tetragonal HfMgPtZn (P-42m, tetragonal) / HSE / density of states within about 0.4 eV of the Fermi level 0.304 states/eV per atom
trigonal S6Se4Sn3Ta2 (P3m1, trigonal), at 0.5 GPa / GGA-PBEsol / density of states within about 0.4 eV of the Fermi level 0.276 states/eV per atom
rhombohedral Co3CuW2 (R-3m, rhombohedral) / HSE / lowest optical phonon at the zone centre (negative if imaginary) 116.5 cm⁻¹
hexagonal Al2Pu (P6/mmm, hexagonal) / GGA-PBEsol (remark: not the ground state) / lowest optical phonon at the zone centre (negative if imaginary) 163.9 cm⁻¹
tetragonal CoRu5Ta2 (P4/mmm, tetragonal), -3% biaxial strain in the (100) plane / r²SCAN / lattice constant c 7.411 Å / density 13.91 g/cm³ / mean distance to the nearest neighbour 2.611 Å / shortest distance from Ru to its first shell of neighbours 2.589 Å / longest distance from Ru to its first shell of neighbours 2.765 Å / strain normal to the (100) plane 3.891 %
LuAu2 (P6/mmm), +2.4% uniaxial strain along [0001] / r2SCAN+D4 / volume 21 Å³ per atom
TiSi3NbC5 (P3m1), +1% uniaxial strain along [0001], other dimensions held / optB88-vdW / density of states within about 0.2 eV of the Fermi level 0.310 states/eV per atom
tetragonal Fe3Ta2Zr (P4/mmm, tetragonal) / GGA-PBEsol / net magnetic moment 0.3 μB per atom
orthorhombic C2H3P (Cmc21, orthorhombic), at 1.5 GPa / DD-r2SCANH / calculated band gap 5.4 eV
rhombohedral B2InO6Tl (R-3, rhombohedral), -3% biaxial strain in the (11-20) plane / DFT-LDA / mean electron effective mass 0.49 electron masses
In6WO12 (R-3), +3.6% uniaxial strain along [0001] / TPSS / volume 13 Å³ per atom [experimental value: unstrained In6WO12 (R-3): volume = 12.19 Å³/atom (diffraction)]
monoclinic Bi2PS2 (C2/m, monoclinic) / MACE-MPA-0 (machine-learned potential) / volume 26 Å³ per atom
Mo2VReTe8 (Imm2), -1% biaxial strain in the (010) plane / GW (G₀W₀@r2SCAN) / calculated smallest direct gap 1.146 eV
orthorhombic AgAu4In (Cmmm, orthorhombic) / SG4 / volume 18 Å³ per atom
orthorhombic Al8Bi3P5 (Amm2, orthorhombic) / PET-OMat-S (machine-learned potential) / lowest optical phonon at the zone centre (negative if imaginary) 32.66 cm⁻¹
monoclinic magnesium molybdate (C2/c, monoclinic) / HSE06+BSE / binding energy of the lowest direct exciton 1.224 eV / energy of the lowest bright exciton 3.240 eV / refractive index at 589 nm with excitons 2.196 [experimental value: MgMoO4 (C2/m): refractive index = 1.83 (powder, at 589 nm, middle principal value, grain immersion in white light)]